Calculated properties

Within DFT (PBEsol), anti-NiAs-type niobium mononitride (under an applied pressure of 5 GPa) is found to have a volume of 10.3 Å³ per atom. Experiment gives NbN (P63/mmc) at ambient pressure a volume of 10.55 Å³/atom (diffraction). cubic Zr<sub>4</sub>N (Pm-3m, no. 221) was studied in LAK, where its volume equals 19.9 Å³ per atom. Within AM05, tetragonal MnInAl (P4<sub>2</sub>/mmc, no. 131) (remark: not the ground state) is found to have a density of states within about 0.2 eV of the Fermi level of 0.522 states/eV per atom, a spin polarisation near the Fermi level of -10.65 % and a largest spin moment on one atom of 1.736 μB. trigonal Al<sub>4</sub>P<sub>3</sub>As (P3m1, no. 156) was studied in PBEsol+D3(BJ), where its bulk modulus equals 87 GPa. tetragonal rubidium tetrachlorozincate (I4/mmm, no. 139) was studied in vdW-DF-cx, where its elastic constant C33 equals 53.09 GPa, its elastic constant C44 equals 7.13 GPa, its Poisson's ratio (Hill average) equals 0.307, its longitudinal speed of sound in a polycrystal equals 3.648 km/s, its transverse speed of sound in a polycrystal equals 1.925 km/s and its elastic Debye temperature equals 212.4 K. Within AM05, orthorhombic Sr<sub>2</sub>YScNi<sub>4</sub>Zn<sub>2</sub> (C222, no. 21) is found to have a density of states within about 0.2 eV of the Fermi level of 0.640 states/eV per atom. Within DFT (r2SCAN), Ta2MoCN2 (Ama2, orthorhombic) is found to have a resistivity at 300 K of 28.8 μΩ cm. orthorhombic Ti<sub>4</sub>PtZn (Cmmm, no. 65) was studied in r2SCAN+SOC, where its density of states within about 0.2 eV of the Fermi level equals 0.800 states/eV per atom. tetragonal Mg<sub>2</sub>CdZnTe<sub>4</sub> (P-4m2, no. 115) (biaxially strained by +2% in the (110) plane) was studied in DFT (r2SCAN), where its energy relative to the unstrained cell equals 3.478 meV/atom and its mean in-plane stress, positive in tension equals 0.833 GPa. Within SCAN, monoclinic TiGeSi (C2/m, no. 12) is found to have a density of states within about 0.2 eV of the Fermi level of 0.482 states/eV per atom. tetragonal Ta<sub>2</sub>Co (I4/mcm, no. 140) was studied in PET-OMAD-S (machine-learned potential), where its lowest optical phonon at the zone centre (negative if imaginary) equals 95.98 cm⁻¹. Within hybrid DFT (HSE06), Bi4Se3O4 (Amm2) is found to have a mean electron effective mass of 0.43 electron masses. Within DFT (PBEsol), SnPbGeSi (I212121) is found to have a density of states within about 0.4 eV of the Fermi level of 0.145 states/eV per atom and an energy of mixing from Sn2GeSi and Pb2GeSi in the I212121 structure of -1.260 meV/atom. Within DFT (PBEsol), trigonal SrSbAsO<sub>6</sub> (P312, no. 149) is found to have a bulk modulus of 108 GPa. Within QSGW, delafossite silver aluminum oxide (R-3m, no. 166) is found to have a computed smallest direct gap of 4.864 eV. LuPt2Al3 (P6/mmm) was studied in PET-OMAD-S (machine-learned potential), where its bulk modulus equals 130 GPa.